DFT results

Ga$_3$B$_3$As$_4$Sb$_2$ (P3m1, No. 156), -3.6% biaxial strain in the (0001) plane, other dimensions held
functional: DFT (r2SCAN)
energy relative to the unstrained cell: 34.51 meV/atom
mean in-plane stress, positive in tension: -7.537 GPa

ordered InSb$_{0.5}$As$_{0.5}$ (P-6m2, No. 187), at 1 GPa
functional: DFT (r2SCAN)
volume: 25.5 Å³/atom

Ti$_2$WAl$_2$ (C2/m, No. 12), at 10 GPa
functional: BEEF-vdW
density of states within about 0.2 eV of the Fermi level: 0.690 states/eV per atom

Nb$_3$W$_5$ (Im-3m, No. 229), -3.6% biaxial strain in the (001) plane, other dimensions held
functional: DFT (PBEsol)
calculated band gap: 0.00 eV

Ge3Sn4C5 (P3m1)
functional: PET-OMat-S (machine-learned potential)
remark: without LO-TO splitting
highest zone-center phonon: 992 cm-1

ordered Fe$_2$NiAl$_{0.5}$Ga$_{0.5}$ (P-4m2, No. 115)
functional: MACE-MPA-0 (machine-learned potential)
formation energy: -0.20 eV/atom

Ca$_4$RuO$_6$ (R-3c, No. 167), -0.8% uniaxial strain along [0001]
functional: DFT (r2SCAN)
mean transverse strain: 0.236 %

La2Pd4Ga3Si (P-4m2)
functional: DFT (r2SCAN)
bulk modulus: 112 GPa

TaCoSi (Pnma)
functional: PBEsol+DMFT
largest lasting moment of a d shell in the paramagnet: 0.088 μB
largest instantaneous moment of a d shell: 1.381 μB
mass enhancement of the quasiparticles: 1.213

RbAgC$_2$ (P4$_2$/mmc, No. 131)
functional: PET-OMAD-S (machine-learned potential)
lowest optical phonon at the zone centre (negative if imaginary): 29.30 cm⁻¹

UNiGa$_5$ (P4/mmm, No. 123)
functional: DFT (r2SCAN)
remark: not the ground state; doubtful
volume: 17.4 Å³/atom
experimental value: volume = 17.32 Å³/atom (diffraction)

Pb$_3$Be$_4$S$_3$Te$_4$ (R3m, No. 160)
functional: DFT (r2SCAN)
density of states within about 0.4 eV of the Fermi level: 0.176 states/eV per atom

LiCa$_4$TaNb$_2$O$_{12}$ (I4/mmm, No. 139)
functional: MACE-MPA-0 (machine-learned potential)
remark: without LO-TO splitting
highest zone-center phonon: 889 cm-1

MoSeTe (C2/m, No. 12)
functional: rVV10
lowest optical phonon at the zone centre (negative if imaginary): -183.0 cm⁻¹

ZrBi (P2$_1$3, No. 198)
functional: HSE12
remark: without LO-TO splitting
highest zone-center phonon: 190 cm-1

Co$_7$Sn$_3$ (C2/m, No. 12)
functional: PBEsol+DMFT
largest lasting moment of a d shell in the paramagnet: 0.919 μB
largest instantaneous moment of a d shell: 1.586 μB
mass enhancement of the quasiparticles: 2.274

trinickel silicide (Ni$_3$Si) (Fm-3m, No. 225)
functional: SevenNet-l3i5 (machine-learned potential)
volume: 10.8 Å³/atom

alpha-Bi$_2$SeO$_5$
functional: HSE06+D3(BJ)
calculated smallest direct gap: 4.117 eV

ordered TiCo$_2$Ga$_{0.5}$Al$_{0.5}$ (I-4m2, No. 119)
functional: DFT (r2SCAN)
remark: doubtful
density of states within about 0.4 eV of the Fermi level: 0.345 states/eV per atom
spin polarisation near the Fermi level: 60.64 %
largest spin moment on one atom: 0.881 μB
energy relative to the P4/mmm order with 100% unlike pairs: 104.1 meV/atom

MgBe4SSe4 (R3m), +2% biaxial strain in the (10-10) plane
functional: GW (G0W0@r²SCAN)
calculated band gap: 3.28 eV

MgPbSe2 (C2/m)
functional: hybrid DFT (HSE06)
calculated smallest direct gap: 2.042 eV

PtZr$_2$S$_3$Se$_3$ (R3, No. 146), on the lattice of HfZr2S3Se3
functional: HSE06+D3(BJ)
calculated band gap: 1.67 eV

ordered Sc$_{0.25}$In$_{0.25}$Ga$_{0.5}$N (P4/mmm, No. 123)
functional: PET-MAD-S 1.6 (machine-learned potential)
formation energy: -0.53 eV/atom

Mg2STe (Pmc21)
functional: vdW-DF-C09
formation energy: -1.19 eV/atom